compound	symmetry	system	method	remark	cell volume per atom [A^3/atom]	observed
ordered W0.5Mo0.5Se2	Cmm2, no. 35	-	GFN1-xTB (tight binding)	doubtful: it relaxed to a cell whose proportions differ from the given one's by over 8%	19	-
MoCr2C	Cmcm, no. 63	+1.5% axial strain in the [100] direction	PET-OMat-S (machine-learned potential)	-	11	-
FeIn3	P42/mnm, no. 136	-	DFT-r2SCAN	doubtful: a missing or small moment may come from starting with too little spin, or none	21	-
Tl3GaAlSb5	Imm2	-1.6% biaxial strain in the (010) plane	DFT-PBEsol	-	33	-
ordered YGa0.5Al0.5N2	C2/m, no. 12	+1% axial strain in the [010] direction	PET-OMAD-S (machine-learned potential)	-	12	-
Sc4Mn2Fe2Si3Ge	Pm	-	MACE-MPA-0 (machine-learned potential)	doubtful: it relaxed to a cell whose proportions differ from the given one's by over 8%	15	-
AlPTe2Se2	P1, no. 1	-	DFT-HSE06	-	31	-
Li5HCl4	I4/mmm, no. 139	+2% axial strain in the [110] direction	AM05	-	16	-
L12 TiCo3	Pm-3m	+2.4% uniaxial strain along [111]	DFT-PBEsol	-	11	unstrained TiCo3 (Pm-3m): volume = 11.80 Å³/atom (diffraction)
NaSbO3	Cmcm, no. 63	+2% axial strain in the [010] direction	SevenNet-l3i5 (machine-learned potential)	-	12	unstrained NaSbO3 (R-3): volume = 12.92 Å³/atom (diffraction)
Mg2CdS2Te	Cmc21, no. 36	+4.5% biaxial strain parallel to (001)	DFT-r2SCAN	-	28	-
Ba3CaO4	Cmmm	-	MACE-MPA-0 (machine-learned potential)	-	20	-
In3CdBi	P21/m, no. 11	-	BEEF-vdW	-	29	-
TiNbBi	P4/nmm, no. 129	-	optB88-vdW	-	20	-
Ti3NiS6	R-3, no. 148	-	AM05	-	16	volume = 16.95 Å³/atom (diffraction)
V2FePt9	P4/mmm, no. 123	-	HSE12	doubtful: the cell isn't fully relaxed	15	-
Fe5Co2Ni	I4/mmm	+1% biaxial strain in the (001) plane	PET-OMat-S (machine-learned potential)	-	12	-
Sc3TiSn2N2	P3m1, no. 156	-	vdW-DF3-opt2	-	16	-
Ta2W3Nb2	R-3m, no. 166	-	DFT-PBEsol	-	17	-
In7Pb5	Pmm2, no. 25	+2.25% biaxial strain parallel to (001)	DFT-HSE06	-	29	-
NaRhCl6	R-3, no. 148	-	DFT-r2SCAN	-	23	-
YCo2Ga2	I4/mmm, no. 139	-	DFT-PBEsol	-	16	-
VW3Se8	Pmm2, no. 25	-1.5% biaxial strain parallel to (010)	GFN1-xTB (tight binding)	-	18	-
SrCa2MoN4	Pmn21, no. 31	-	DFT-HSE06	-	17	-
rock-salt ZrN	Fm-3m	-	CHGNet 0.3.0 (machine-learned potential)	-	12	volume = 11.99 Å³/atom (diffraction)
LaTeO	Cmce, no. 64	+1.5% biaxial strain parallel to (001)	SevenNet-l3i5 (machine-learned potential)	-	24	-
Mg4Pt2GaPb	P-6m2, no. 187	-	DFT-r2SCAN	-	19	-
Ba2Au2HfS5	C2/m, no. 12	-	DFT-PBEsol	-	23	-
MgAl10O16	R3m, no. 160	-0.8% axial strain in the [1-100] direction	rigid-ion Morse (force field)	-	9	-
Ba2PtCu	R3m, no. 160	-0.75% biaxial strain parallel to (0001)	r2SCAN+SOC	-	36	-
CeLuK2F8	P4/mmm	-	SevenNet-0 (machine-learned potential)	-	16	-
BaCu2Se2	Pnma, no. 62	+3% biaxial strain parallel to (001)	DFT-r2SCAN	-	23	unstrained BaCu2Se2 (Pnma): volume = 21.75 Å³/atom (diffraction)